DFT results

Formula & Symmetry & Case & observed & Functional & Remark & Result \\
\hline
Li15Si4 & I-43d & germanium dopant on a silicon site, 1 out of 8 & - & WC & doubtful & density of states within about 0.4 eV of the Fermi level 0.244 states/eV per atom \\
Li2HfO3 & C2/c & (010) slab, film thickness 13.4 Å & - & DFT-PBEsol & - & electron affinity 2.33 eV \\
LiCuO2 & C2/m & - & - & WC & - & energy of formation -1.15 eV per atom \\
ordered In1.5Ga0.5O3 & R3 & phosphorus dopant on an oxygen site (site 1 of 2), 8.33% P doping & - & DFT-PBE & - & lattice constant a 5.532 Å; lattice constant c 15.39 Å; mean distance from the doped site to its 4 nearest neighbours 2.645 Å; change in volume per atom 9.643 % \\
ordered Sc0.5In0.5N & R-3m & (10-10) slab, film thickness 5.6 Å & - & DFT-PBEsol & - & surface energy 2.58 J/m² \\
KLiTe & P4/nmm & neutral Li-on-Te antisite, under +1.5% of biaxial strain in the (001) plane, 24-atom cell & - & DFT-PBEsol & - & computed widest gap near the Fermi level 0.597 eV; computed gap between filled and empty levels 0.000 eV \\
1T-TiSe2 & - & tantalum dopant on a titanium site, -3.6% (0001) epitaxial strain, dopant fraction 1/9 & - & GFN1-xTB (tight binding) & doubtful: it relaxed to a cell whose proportions differ from the given one's by over 8% & density of states within about 0.4 eV of the Fermi level 0.798 states/eV per atom \\
PbCdSSe & R3m & (11-20) slab, film thickness 4.1 Å & - & HSE03 & - & ionization potential 5.50 eV \\
ordered Si0.625Ge0.375 & P-43m & - & - & DFT-PBEsol & doubtful & energy of mixing from Ge and Si in the Fd-3m structure 20.11 meV/atom \\
NbS2 & - & neutral S-on-Nb antisite in a sheet, 36-atom cell & - & DFT-PBE & - & height between the outermost atoms 3.390 Å; mean outward shift of the defect site's first shell of neighbours 0.125 Å; largest shift of a host atom 0.299 Å \\
ScIn3O6 & R3 & lead dopant on an indium site (site 3 of 3), 1 out of 12 & - & DFT-PBE & doubtful: it includes the strain energy of another functional's geometry & substitution energy 2.16 eV \\
HfTi3Si8 & C222 & - & - & DFT-PBE & - & volume 14.7 Å³ per atom \\
VW2NbO8 & Pmmm & - & - & PW91 & doubtful: it includes the strain energy of another functional's geometry & energy of formation -2.19 eV per atom \\
Bi4S3Te3 & C2/m & sheet, 1 layer & bulk Bi2Te1.5S1.5 (alloy, R-3m): band gap = 0.2 eV (ARPES at 10-80 K) & DFT (LDA) & - & computed smallest direct gap 0.739 eV \\
PdAuSn6Bi2 & P2 & (001) surface, 17.6 Å film & - & PET-MAD-S 1.6 (machine-learned potential) & - & surface energy 0.35 J/m² \\
alpha-CdSO4 & Pmn21 & (100) surface, 13.2 Å film & - & DFT-PBE & - & mean distance to the nearest neighbour 1.622 Å; distance between the film's outermost nuclei 12.21 Å; shortest distance between two atoms 1.486 Å \\